C8NbSi7 (#156), (0001)-plane biaxial strain: -1.5%; PBEsol; mean atomic volume 10.5 A^3/atom
Ga3In5N8 (#81), (001)-plane biaxial strain: +1%; PET-OMAD-S (machine-learned potential); mean atomic volume 13.9 A^3/atom
In2SSe (#31), (001)-plane biaxial strain: -1.6%; PBE; mean atomic volume 26.9 A^3/atom
MgO2Zn (#8), at 2 GPa; PET-OMat-S (machine-learned potential); mean atomic volume 12.1 A^3/atom
TaGe2 (tantalum digermanide) (#139), at 9 GPa; r²SCAN; mean atomic volume 16.7 A^3/atom; vs expt.: TaGe2 (P6222) at ambient pressure: volume = 15.79 Å³/atom (diffraction)
MgPb2Sb4Zn (#82); MACE-MPA-0 (machine-learned potential); mean atomic volume 34.9 A^3/atom
InGaAsSb (R3m), at 2 GPa; PBE; mean atomic volume 28.7 A^3/atom
SnSi3C2Ge2 (P3m1), +1% biaxial strain in the (0001) plane; PET-MAD-S 1.6 (machine-learned potential); mean atomic volume 17.1 A^3/atom
Ni3Sn4 (#12), uniaxial strain ∥ [010]: +0.5%; PBE; mean atomic volume 18.4 A^3/atom; vs expt.: unstrained Ni3Sn4 (C2/m): volume = 17.86 Å³/atom (diffraction)
GeO8SiSn2 (#35); MACE-MPA-0 (machine-learned potential); mean atomic volume 10.6 A^3/atom
B7InN8 (#35), at 2 GPa; GFN1-xTB (tight binding); mean atomic volume 9.6 A^3/atom
Al (aluminium), at 16 GPa; SevenNet-l3i5 (machine-learned potential); mean atomic volume 14.3 A^3/atom; vs expt.: Al (Fm-3m) at ambient pressure: volume = 16.60 Å³/atom (diffraction)
zinc-blende cobalt mononitride, uniaxial strain ∥ [111]: -1.2%; r²SCAN; mean atomic volume 9.4 A^3/atom
O7ScSi2Y (#5), (100)-plane biaxial strain: +1.6%; PBEsol; mean atomic volume 12.4 A^3/atom
Br3ClLi4 (#221); PET-OMAD-S (machine-learned potential); mean atomic volume 19.0 A^3/atom
Ag2CuSn (#25), uniaxial strain ∥ [010]: -1%; PBE; mean atomic volume 18.1 A^3/atom